First-principles data

BEEF-vdW run on MoS₃SeV (#6), atomically thin sheet, layer count 1 (remark: doubtful: it includes the strain energy of another functional's geometry) finished: formation energy from the elements = -0.8 eV per atom
DFT-PBEsol run on (0001) NOZr₃ surface (#148), 20.8 Å thick film finished: electron work function = 4.1 eV
r2SCAN+D3(BJ) run on BiGaSb₂Te₆ (#8), atomically thin sheet, layer count 1 finished: E_vac − E_VBM = 5.0 eV
DFT (r2SCAN) run on Ni₃Pt (#139), neutral nickel vacancy (VNi) (site 3 of 3), 32-atom supercell, Ni-rich conditions finished: defect formation energy = 1.3 eV
DFT-PBEsol run on CaIrO3 (P6322), Cr substituting for Ir, 1 in 6 (remark: doubtful) finished: substitution energy E_sub = -4.0 eV
DFT (LDA) run on (111) BCa₂Rh₆ surface (#225), 18.7 Å thick film finished: electron work function = 4.3 eV
DFT-PBEsol run on (112̄0) O₃ScV surface (#148), 7.7 Å thick film finished: near-Fermi-level density of states (DOS, window half-width ≈ 0.2 eV) = 0.420 states/eV per atom, spin polarization near EF = 98.97 %, highest spin magnetic moment among all atomic sites = 1.704 μB
DFT (r2SCAN) run on half-Heusler PtScSn finished: cell volume per atom = 22 Å^3/atom; vs observed: PtScSn (P-62c): volume = 19.13 Å³/atom (diffraction)
hybrid DFT (HSE06) run on (112̄0) ordered Hg₀.₂Zn₀.₈S₀.₂Te₀.₈ surface (#160), 4.3 Å thick film finished: calculated band gap = 3.0 eV
DFT-PBEsol run on AgNi₂Si (#123) finished: cell volume per atom = 12 Å^3/atom
DFT (r2SCAN) run on K2NaGaAs2, (010) film, about 7 Å thick, with Cs for the outermost K finished: electron affinity = 0.8 eV
DFT-PBEsol run on Al₅As₂Ga₂P₅ (#8), neutral aluminum vacancy (VAl) (site 5 of 5), supercell of 28 atoms (remark: doubtful) finished: total magnetic moment per cell = 0.279 μB, highest spin magnetic moment among all atomic sites = 0.042 μB
DFT-PBEsol run on (112̄0) Ge₃RuSr surface (#194), 6.1 Å thick film finished: electron work function = 4.2 eV
PET-OMat-S (machine-learned potential) run on ZrAuZn2 (F-43m) finished: formation energy from the elements = -0.4 eV per atom
vdW-DF-cx run on N₄Ti₂VZr (#166) (remark: doubtful: it includes the strain energy of another functional's geometry) finished: formation energy from the elements = -2.0 eV per atom
Stillinger-Weber (force field) run on HgZnS2 (Pna21) finished: cell volume per atom = 22 Å^3/atom
hybrid DFT (HSE06) run on (111) SbTi₃ surface (#221), 4.7 Å thick film finished: near-Fermi-level density of states (DOS, window half-width ≈ 0.2 eV) = 0.778 states/eV per atom
rVV10 run on magnesium iodide (MgI₂) (#156), atomically thin sheet, N = 2 layers finished: cleavage energy = 0.3 J/m²
optB88-vdW run on Zr6RuIn (R-3), neutral Ru vacancy, 32-atom cell, from the pure elements (remark: doubtful: it includes the strain energy of another functional's geometry) finished: defect formation energy = 2.8 eV
WC run on Au3Ag3In2 (P3m1), (11-20) surface, 7.4 Å film (remark: doubtful: it includes the strain energy of another functional's geometry) finished: E_surf = 0.9 J/m²
hybrid DFT (HSE06) run on (0001) Cu₂Pt₃ surface (#166), 10.8 Å thick film finished: calculated band gap = 0.0 eV
DFT (r2SCAN) run on Sn2Si5C (Cm), (010) surface, 9.6 Å film finished: calculated band gap = 0.0 eV
PBEsol+DMFT run on CN₃Nb₂Ti₂ (#12), oxygen on the nitrogen site (ON) (next to 3 Nb and 3 Ti), dopant: O, 16.7% finished: largest paramagnetic-state d-shell local moment at long times = 0.093 μB, largest instantaneous d-shell magnetic moment = 1.614 μB
DFT-PBEsol run on ordered SrMg₀.₅Zn₀.₅, thin film exposing the (110) face, thickness ~8 Å, Tl replacing the outermost Mg atoms finished: average distance from each atom to its closest neighbor = 3.324 Å, height difference Δz between the highest and lowest atoms = 5.694 Å, distance from a substituted site to the nearest host atom in the film = 3.400 Å